Within optB86b-vdW, Pd3Te4 (space group C2/m) is found to have a V/N of 23 Å^3/atom. Within DFT-r2SCAN, MnPt4 (space group Cmmm) is found to have a V/N of 15 Å^3/atom. NiSb2Sn (space group Immm) was studied in DFT-r2SCAN, where its V/N equals 24 Å^3/atom. Fe3MgO5 (space group Cmcm) was studied in r²SCAN+U, where its V/N equals 10 Å^3/atom. VZr (space group Fd-3m) was studied in DFT-r2SCAN, where its V/N equals 18 Å^3/atom. Within DFT-r2SCAN, CrCsN2 (space group Fd-3m) is found to have a V/N of 17 Å^3/atom. Li3Rh2Sn3 (space group Pn-3m) was studied in DFT-r2SCAN, where its V/N equals 16 Å^3/atom. Within DFT-r2SCAN, CoGe2Hf (space group Pbam) is found to have a V/N of 15 Å^3/atom. Within DFT-r2SCAN, Mn2Pd9Y (space group P4/mmm) is found to have a V/N of 16 Å^3/atom. α-manganese(II) molybdate was studied in r²SCAN+U+rVV10, where its V/N equals 14 Å^3/atom. Experiment gives MnMoO4 (C2/m) a volume of 14.23 Å³/atom (diffraction). Within DFT-r2SCAN, BiMg2Rh3 (space group P-3m1) is found to have a V/N of 16 Å^3/atom. FeVZr (space group Amm2) was studied in DFT-r2SCAN, where its V/N equals 16 Å^3/atom. Within DFT-r2SCAN, CMn6 (space group Cmcm) is found to have a V/N of 12 Å^3/atom. Gd2O5Zr (space group Cmcm) was studied in DFT-r2SCAN, where its V/N equals 16 Å^3/atom. CsCuO (space group I4/mmm) was studied in DFT-r2SCAN, where its V/N equals 24 Å^3/atom. When CsCuO (Ama2) is measured, the volume is 25.60 Å³/atom (diffraction). C3Cr2V2 (space group C2/m) was studied in DFT-r2SCAN, where its V/N equals 10 Å^3/atom. Within r²SCAN+U, schafarzikite (FeO4Sb2) is found to have a V/N of 16 Å^3/atom. Measurements on it find a volume of 15.60 Å³/atom (diffraction). AsFeTi (space group P-62m) was studied in DFT-r2SCAN, where its V/N equals 14 Å^3/atom. OS2Y2 (space group C2/m) was studied in DFT-r2SCAN, where its V/N equals 23 Å^3/atom. In experiments on OS2Y2 (P21/c), the volume is 19.20 Å³/atom (293 K, diffraction). NaScZrO4 (space group Pmc21) was studied in DFT-r2SCAN, where its V/N equals 12 Å^3/atom. AsScSe (space group P4/nmm) was studied in r²SCAN+rVV10, where its V/N equals 19 Å^3/atom. Within DFT-r2SCAN, MnOs (space group Pm-3m) is found to have a V/N of 13 Å^3/atom. vanadyl difluoride (VOF2) (space group Cc) was studied in r²SCAN+U, where its V/N equals 13 Å^3/atom. Within r²SCAN+rVV10, Cu3Hf3S8 (space group R-3m) is found to have a V/N of 19 Å^3/atom. CaCrP2O7 (space group P-1) was studied in DFT-HSE06, where its V/N equals 12 Å^3/atom. Measurements on it find a volume of 11.85 Å³/atom (diffraction). CuSn2Y (space group P4/nmm) was studied in DFT-r2SCAN, where its V/N equals 22 Å^3/atom. FeMgPt6 (space group P4/mmm) was studied in DFT-r2SCAN, where its V/N equals 15 Å^3/atom. InNSc2 (space group P6_3/mmc) was studied in DFT-r2SCAN, where its V/N equals 17 Å^3/atom. Within r²SCAN+rVV10, AlInMgTe4 (space group I-4) is found to have a V/N of 33 Å^3/atom. GeLa4Ni3 (space group Amm2) was studied in DFT-r2SCAN, where its V/N equals 24 Å^3/atom. Within DFT-r2SCAN, FeO3Ra (space group P4/mbm) is found to have a V/N of 13 Å^3/atom. MgN2Ti (space group R-3m) was studied in DFT-r2SCAN, where its V/N equals 10 Å^3/atom.